{"compound": "theta-alumina", "system": "+1% strain along [010], no Poisson relaxation", "observed": "unstrained Al2O3 (corundum, R-3c): highest zone-centre phonon = 751 cm⁻¹ (ceramic, Raman backscattering)", "method": "rigid-ion Morse (force field)", "remark": "without LO-TO splitting", "maximum zone-center phonon frequency (no LO-TO splitting) [cm-1]": 924}
{"compound": "HfSn3Se8 (hafnium tin selenide)", "space_group": "No. 221", "system": "under 4 GPa pressure", "method": "rSCAN", "density of states N(E) averaged over approximately EF ± 0.4 eV [states/eV per atom]": 0.662}